Calculated properties

formula  space group  theory  result  lab value
cubic GdNiBi  F-43m  PBE  enthalpy of formation -0.68 eV/atom  -
tetragonal ThOsCl  P4/nmm  r²SCAN+rVV10  volume per atom 23.0 Å^3/atom  -
orthorhombic RbCr2F6  Pnma  r²SCAN+U  volume per atom 14.5 Å^3/atom  -
orthorhombic lead(II) iodide  Pnma  r²SCAN+rVV10  crystal density 6.68 g cm⁻³; E_compound − E_competing phases 40 meV/atom; cohesive energy per atom 2.70 eV/atom  PbI2 (P-3m1): cohesive energy = 1.97 eV per atom; PbI2 (hexagonal, layered, P-3m1): density = 6.2 g/cm³
tetragonal SrCaIrH5  P4/nmm  r2SCAN  magnetic moment 0.00 μB/atom  -
Hg3TaSe2F6  P-3m1  r²SCAN+rVV10  enthalpy of formation -2.02 eV/atom  -
rhombohedral YbSnO3  R-3  r2SCAN  largest atomic magnetic moment 0.23 Bohr magnetons; J_s 0.00 T; magnitude of the spin polarisation P at the Fermi energy 0.0 %  -
rhombohedral ScWN3  R3c  r2SCAN  magnetic moment 0.00 μB/atom  -
YAl3C3  R3m  r2SCAN  crystal density 3.88 g cm⁻³; E_compound − E_competing phases 26 meV/atom; cohesive energy per atom 5.80 eV/atom  -
trigonal BaCaAu2Ge2  P-3m1  PBE  crystal density 8.01 g cm⁻³; E_compound − E_competing phases 20 meV/atom; cohesive energy per atom 3.57 eV/atom; D(E_F) 0.43 per eV per atom  -
orthorhombic Ba4CaCu2O6(CO3)  Amm2  r2SCAN  volume per atom 16.0 Å^3/atom  -
orthorhombic BaBe4As2Se2  Amm2  rev-vdW-DF2  crystal density 4.21 g cm⁻³  -
Ni6Si2As  P-62m  PBE  magnetic moment 0.00 μB/atom  -
orthorhombic CsPt3Tl  Cmcm  r2SCAN  magnetic moment 0.00 μB/atom  -
rhombohedral Mg2H(BH4)3  R32  r2SCAN  enthalpy of formation -0.24 eV/atom  -
rhombohedral calcium arsenide  R-3c  r²SCAN+rVV10  magnetic moment 0.00 μB/atom  -
TiNiSi-type LaPtSn  Pnma  r²SCAN+rVV10  crystal density 10.51 g cm⁻³; E_compound − E_competing phases 16 meV/atom; cohesive energy per atom 5.76 eV/atom; D(E_F) 0.67 per eV per atom  -
monoclinic AgAsS2  P2_1/c  PBE  enthalpy of formation -0.12 eV/atom  -
antiperovskite Sm3SnN  -  r2SCAN  enthalpy of formation -1.15 eV/atom  -
cubic Sc2RhPb  Fm-3m  PBEsol  volume per atom 19.6 Å^3/atom  -
tetragonal Cs3LiPb4  P-4m2  r2SCAN  magnetic moment 0.00 μB/atom  -
NiB  Pnma  r2SCAN  magnetic moment 0.00 μB/atom  -
tetragonal Be3MnTe4  I-42m  r²SCAN+rVV10  crystal density 5.03 g cm⁻³; E_compound − E_competing phases 43 meV/atom; cohesive energy per atom 3.58 eV/atom  -
Rb2PtTe2  Immm  r²SCAN+rVV10  volume per atom 34.3 Å^3/atom  -
monoclinic SrPS3  P2_1/c  r2SCAN  crystal density 2.94 g cm⁻³; cohesive energy per atom 4.13 eV/atom  -
cubic Ce3Au3Sb4  I-43d  r²SCAN+rVV10  calculated smallest direct gap 0.29 eV  band gap = 0.07 eV (polycrystal, optical reflectivity)
tetragonal KCdSb  P4/nmm  PBE  crystal density 4.58 g cm⁻³; cohesive energy per atom 1.85 eV/atom; D(E_F) 0.10 per eV per atom  -
monoclinic MnSb2Se4  C2/m  r²SCAN+rVV10  crystal density 5.58 g cm⁻³; E_compound − E_competing phases -2 meV/atom; cohesive energy per atom 3.31 eV/atom  -
tetragonal RbNaO  P4/nmm  PBEsol  crystal density 3.90 g cm⁻³  -
cubic ferric chloride  Im-3  r²SCAN+U+rVV10  E_compound − E_competing phases 108 meV/atom  -
orthorhombic CsVO2F2  Amm2  HSE06  calculated smallest direct gap 4.61 eV  -
antifluorite rubidium monoxide  -  PBE  volume per atom 27.0 Å^3/atom  volume = 25.52 Å³/atom (diffraction)